DFT results

Compound	Symmetry	Case	Method	Remark	Average volume per atom [A^3/atom]	measured
BAl5N6	P3m1	-	MACE-MPA-0 (machine-learned potential)	-	9.9	-
Ti2WMoC4	C2/m	+2% biaxial strain in the (001) plane	r²SCAN	-	10.5	-
BaPb2Sn3O9	P4/mmm	under biaxial strain of +1% in the (001) plane	GGA-PBE	-	14.5	-
SrAl2ZrO6	I-42m	-	GGA-PBEsol	-	10.1	-
AlIn2N3	Cmcm	-	rev-vdW-DF2	-	13.4	-
HfRuSi	F-43m	-	GGA-PBEsol	-	17.8	-
In2Ga2PAs2Sb	Pmm2	-	PET-OMat-S (machine-learned potential)	-	27.3	-
Li2ScTa	Pmm2	-0.75% strain applied along the [100] axis	vdW-DF2	-	19.6	-
InGaAl2Sb4	P1	P1 order with 54% unlike pairs	PET-OMAD-S+D3(BJ) (machine-learned potential)	-	29.2	-
hexagonal close-packed technetium	-	-	r²SCAN	-	14.2	volume 14.30 Å³/atom (diffraction)
RuFe2Pd	P4/mmm	under biaxial strain of -0.75% in the (100) plane	GGA-PBEsol	not the ground state	13.0	-
Cu2NiPbS4	I-4	+1.6% strain applied along the [001] axis	revTPSS	-	19.7	-
WSeTe	P-6m2	-	DFT-LDA	-	21.8	-
Pb2ZrNbO6	P4/mmm	starting symmetry: Pmmm	GGA-PBEsol	-	13.7	-
YAlBN3	P3m1	-	PET-OMAD-S (machine-learned potential)	-	11.2	-
aluminum oxide	R-3	+2% strain applied along the [0001] axis	rigid-ion Morse (force field)	-	8.7	unstrained Al2O3 (R-3c): volume 8.47 Å³/atom (diffraction)
W4Se7Te	Pm	under biaxial strain of -0.8% in the (001) plane	r2SCAN+D3(BJ)	-	20.9	-
RhCo7	C2/m	-1% uniaxial strain along [001]	GGA-PBEsol	-	10.9	-
KPb2	Fd-3m	-	r²SCAN	doubtful	35.7	KPb2 (P63/mmc): volume 34.44 Å³/atom (diffraction)
Nb6PtPd	P4/mmm	-	GGA-PBE	-	17.3	-
Ge4AlInN2	P-6m2	-	DFT-LDA	-	16.4	-
HfSSe	P3m1	-	PET-OMAD-S+D3(BJ) (machine-learned potential)	-	21.4	-
NiAlF5	C2/m	+1.6% biaxial strain in the (001) plane	PBEsol+U	-	11.8	-
HfZr2O6	Immm	-	GGA-PBE	-	11.1	-
Mg2TiGeO6	R3	at 10 GPa	r²SCAN	-	9.5	-
Sr3ZrTi2O9	Cmmm	under biaxial strain of -0.75% in the (001) plane	DFT-LDA	-	12.2	-
Pb2SSe	R-3m	+1.5% biaxial strain in the (0001) plane	r²SCAN	-	28.4	-
Ga2NP	P-3m1	-	PET-OMat-S (machine-learned potential)	-	13.6	-
InGaY2N4	Pm	-	GGA-PBEsol	-	15.5	-
zinc-blende indium(III) phosphide	F-43m	-	PET-OMat-S (machine-learned potential)	-	26.5	volume 25.27 Å³/atom (diffraction)
chalcopyrite CuGaSe2	I-42d	+2.4% biaxial strain in the (001) plane	PBE+D3(BJ)	-	22.4	unstrained CuGaSe2 (I-42d): volume 21.76 Å³/atom (293 K, diffraction)
Ba2SnTiO6	Fm-3m	-2% strain applied along the [001] axis	rigid-ion Morse (force field)	-	13.3	-